We ran WC on Ca3Pt4Ga2 [C2/m] (remark: doubtful: it includes the strain energy of another functional's geometry) and found that its formation energy is -0.88 eV/atom.

We ran DFT (PBEsol) on the (100) surface of Ru3Ir [Imm2] (5.4 Å film) and found that its work function is 4.70 eV.

When Hf substituting for Ti in Zr3TiN [R-3m] (1 in 7) is calculated with r2SCAN meta-GGA, the substitution energy is -0.01 eV.

When the point defect Re_Sb (next to 6 Se) in Sb2Se2Te [R3m] (x_Re = 12.5%) is calculated with PBEsol+SOC (remark: doubtful), the net spin moment of the cell is 0.246 μB, the largest spin moment on one atom is 0.125 μB and the largest orbital moment on one atom, in size is 0.021 μB.

We ran HSE06 hybrid DFT on a Sc3NiGa3Ge2(10-10) slab [P-62m] (11.4 Å thin film) and found that its work function is 3.59 eV.

When the point defect Ag_Mg (12-fold site) in anticotunnite dimagnesium silicide (substituted fraction x = 1/16) is calculated with DFT-LDA, the density of states within about 0.4 eV of the Fermi level is 0.243 states/eV per atom.

When Hf substituting for Nb (site 2 of 4) in Nb4MoCN4 [P3m1] (1 in 16) is calculated with DFT (PBEsol), the substitution energy is -0.25 eV.

We ran SOGGA on a (100) surface slab of CaZn2Al2 (~8 Å thick, outermost Al replaced by Ge) and found that its work function is 3.90 eV.

We ran r2SCAN meta-GGA on the point defect W_V in NbVAl6 [P4/mmm] (substituted fraction x = 1/4) and found that its density of states within about 0.4 eV of the Fermi level is 0.179 states/eV per atom.

We ran DFT (PBEsol) on Cs2MgZnAg2S4 [C222] and found that its volume is 25.9 Å³/atom.

When K5AuBi2 [R-3m] is calculated with B1WC, the calculated widest gap near the Fermi level is 1.029 eV and the calculated gap between filled and empty levels is 1.029 eV.

We ran r2SCAN meta-GGA on Hf2WTiO8 [C2] and found that its lattice constant a is 5.558 Å, its lattice constant b is 10.15 Å and its lattice constant c is 5.557 Å.

We ran r2SCAN meta-GGA on La2Mn2O3Se2 [I4/mmm] (remark: not the ground state) and found that its largest spin moment on one atom is 4.211 μB. Experimentally, La2Mn2O3Se2 (I4/mmm) has an ordered moment of 4.147 μB (for Mn, 6 K, neutron powder diffraction).

When the point defect Mn_Mo in cubic perovskite BaMoO3 [Pm-3m] (substituted fraction x = 1/8) is calculated with DFT (PBEsol) (remark: doubtful), the spin polarisation near the Fermi level is 10.10 %.

When Zr4Bi3 [I-43d] is calculated with DFT-LDA, the density of states within about 0.4 eV of the Fermi level is 0.826 states/eV per atom.

When SrPtIn [P213] is calculated with PET-OMat-S (machine-learned potential), the formation energy is -0.69 eV/atom.

We ran DFT-LDA on H4AlInCl10 [P1] (remark: doubtful: it includes the strain energy of another functional's geometry) and found that its formation energy is -1.12 eV/atom.

When Ag3In4Sn [P3m1] is calculated with r2SCAN meta-GGA, the lattice constant a is 3.186 Å and the lattice constant c is 20.82 Å.

When the (010) surface of Pd6ZnIn5 [C2/m] (6.8 Å film) is calculated with DFT-LDA (remark: doubtful: it includes the strain energy of another functional's geometry), the surface energy is 1.13 J/m2.

When an InHBr(001) slab [C2/m] (13.4 Å thin film) is calculated with HSE06 hybrid DFT, the calculated band gap is 2.93 eV.

When the (001) surface of HgSn3SbAs [P21/m] (8.9 Å film) is calculated with HSE06 hybrid DFT (remark: doubtful), the work function is 4.21 eV.

When a RbAgF2(11-20) slab [R-3m] (12.3 Å thin film) is calculated with HSE06 hybrid DFT, the electron affinity is 1.75 eV.

When Y2ZrSb3 [I4/mmm] is calculated with r2SCAN meta-GGA, the density of states within about 0.4 eV of the Fermi level is 0.384 states/eV per atom.

We ran PET-OMAD-S (machine-learned potential) on Al4PN3 [Pm-3m] and found that its formation energy is -0.58 eV/atom.

We ran BLYP on WRu2Zn [Fm-3m] (remark: doubtful: it includes the strain energy of another functional's geometry) and found that its formation energy is -0.12 eV/atom.

We ran B3LYP on Sb substituting for Te (next to 3 Cd and 1 Mg) in Mg3Cd3S4Te2 [P3m1] (1 in 8) (remark: doubtful) and found that its net spin moment of the cell is 0.000 μB and its largest spin moment on one atom is 0.000 μB.

When Pd5Ag2Au [Cmmm] is calculated with DFT (PBEsol), the density of states within about 0.4 eV of the Fermi level is 0.898 states/eV per atom, the shear modulus (Hill average) is 50.62 GPa, the Young's modulus (Hill average) is 138.6 GPa, the highest zone-centre vibration of the computed cell is 211.4 cm⁻¹, the energy of mixing from Pd5Ag3 and Pd5Au3 in the Cmmm structure is -2.901 meV/atom and the Poisson's ratio (Hill average) is 0.369.

We ran HSE12+SOC on a Ca2AgN(001) slab [Cmcm] (4.9 Å thin film) and found that its calculated band gap is 0.00 eV.

When the point defect Se_O (site 1 of 2) in jimboite (Mn3B2O6) (substituted fraction x = 1/24) is calculated with r2SCAN+rVV10 (remark: not the ground state), the substitution energy is 5.27 eV.

We ran r2SCAN meta-GGA on the point defect Sr_Ac in AcScO3 [Imma] (substituted fraction x = 1/8) and found that its lattice constant a is 5.775 Å, its lattice constant b is 8.188 Å, its lattice constant c is 5.849 Å, its mean distance from the doped site to its 5 nearest neighbours is 2.617 Å and its change in volume per atom is -0.291 %.

We ran r2SCAN meta-GGA on silver aluminum diselenide (AgAlSe2) [R-3m] and found that its calculated band gap is 1.36 eV. When AgAlSe2 (chalcopyrite, I-42d) is measured, the band gap is 2.55 eV.

When an α-tungsten diphosphide(110) slab (8.7 Å thin film) is calculated with r2SCAN+SOC, the density of states within about 0.2 eV of the Fermi level is 0.438 states/eV per atom.